Calculated properties

[DFT (r2SCAN)] A15 Cr3Si, NM calculation: mean atomic volume = 11.2 Å³/atom [experimental value: Cr3Si (Pm-3n): volume 11.81 Å³/atom (diffraction)]
[DFT (r2SCAN)] double perovskite Ba2InNbO6: calculated band gap Eg = 4.04 eV
[r2SCAN+rVV10] Rb3KCdCl6 in R-3c: modulus of rigidity (G) = 12 GPa, tensile modulus = 29 GPa
[r2SCAN+U] Sr16CuNi15O48 in P-1: bulk elastic modulus = 103 GPa
[hybrid DFT (HSE06)] ordered CaHg0.5Zn0.5S2 in I-42m: calculated lowest direct bandgap = 2.67 eV, calculated band gap with SOC = 2.51 eV
[DFT (r2SCAN)] Lu2Ir3Si in R-3m: current spin polarisation (positive for majority spin) = 0.00 %, smallest principal plasma frequency = 3.56 eV, maximum plasma frequency over all directions = 5.45 eV, resistivity scaling figure of merit ρ0 × λ = 13.0 10⁻¹⁶ Ω m², ρ × λ (best axis) = 8.5 10⁻¹⁶ Ω m², ρ × λ (worst-case axis) = 17.8 10⁻¹⁶ Ω m²
[hybrid DFT (HSE06)] YSc2N3 in P-3m1: formation enthalpy = -1.93 eV/atom
[r2SCAN+rVV10] (0001)-oriented MnAs2O6 surface in P-31m: specific surface energy = 1.15 J/m^2
[DFT (r2SCAN)] (11-20)-oriented DyInO3 surface in P6_3cm: specific surface energy = 1.04 J/m^2
[r2SCAN+rVV10] SrLaAl3O7 in Cmm2: bulk elastic modulus = 122 GPa
[DFT (r2SCAN)] (021)-oriented YHf3Ir2 surface in Pmc2_1: specific surface energy = 1.79 J/m^2
[DFT (r2SCAN)] Mn3Sn2Ge in P6/mmm: bulk elastic modulus = 95 GPa
[hybrid DFT (HSE06)] Cd5ZnO6 in P31m: calculated band gap Eg = 1.23 eV [experimental value: Cd5ZnO6 (alloy, Fm-3m): optical gap 2.88 eV (film, optical absorption)]
[DFT (r2SCAN)] HgZn2S3 in Fdd2: formation enthalpy = -0.71 eV/atom
[DFT (r2SCAN)] CuAg9 in P4/mmm: modulus of rigidity (G) = 28 GPa, tensile modulus = 79 GPa
[r2SCAN+rVV10] N6S5 in C2/c, (111) surface: specific surface energy = 0.17 J/m^2
[DFT (r2SCAN)] ErPd3Zn2 in P6_3/mmc, neutral zinc-site vacancy (remark: 4f moments left out): change in net spin moment caused by a single vacancy = 0.00 Bohr magnetons
[DFT (r2SCAN)] GaTiTaO6 in P42nm: r2SCAN high-frequency relative permittivity = 5.48
[r2SCAN+rVV10] PbAc4Se3 in I4/mmm: bulk elastic modulus = 61 GPa
[DFT (r2SCAN)] (010)-oriented Y4In2O surface in P2_1/m: specific surface energy = 1.08 J/m^2
[r2SCAN+U] (110)-oriented BaV6O11 surface in Cmcm (remark: with the H2O split): ΔE_ads(H2O) at a metal/metalloid cation site = -1.65 eV, H2O adsorption energy minus NH3 adsorption energy on a metal/metalloid cation = -0.27 eV
[r2SCAN+rVV10] (001)-oriented InSn2Bi surface in I-42d: specific surface energy = 0.52 J/m^2
[DFT (PBEsol)] Mg5Ta3N8 in R-3m: mass density = 7.83 g/cm3, energy relative to the most stable decomposition products = 27 meV atom⁻¹, total DOS at the Fermi energy = 0.15 per eV per atom
[DFT (r2SCAN)] alpha-NaFeO2-type SrHfN2 in R-3m: mass density = 8.56 g/cm3, energy relative to the most stable decomposition products = 17 meV atom⁻¹, cohesive energy Ec = 6.03 eV/atom
[DD-r2SCANH with spin-orbit coupling] Ga2SiTe in I-42d: DD-r²SCANH direct–fundamental gap difference Eg,dir − Eg = 0.13 eV
[DFT (r2SCAN)] ordered Hf0.5Ti0.5Ru in P4/mmm: calculated band gap Eg = 0.00 eV
[r2SCAN, against HSE06's band edges] orthorhombic Ru2Si3, cobalt at an interstitial site: EC − ED = 0.41 eV, acceptor ionization energy = 0.81 eV, deepest defect level measured from the nearest band edge = 0.41 eV
[DFT (r2SCAN)] (122)-oriented Fe13Ni3 surface in Amm2: specific surface energy = 2.60 J/m^2
[DFT (r2SCAN)] (621)-oriented Sc5Sn surface in Cmcm: E_vac − EF = 3.46 eV
[DFT (r2SCAN)] ordered Hf0.5Ti0.5N in R-3m: magnetic moment = 0.00 μB per atom
[r2SCAN+rVV10] (001)-oriented Ca4Sn2O surface in I4_1/amd: E_vac − EF = 3.37 eV
[DFT (r2SCAN)] (010)-oriented Ca2Rh3Si5 surface in Ibam: E_vac − EF = 3.94 eV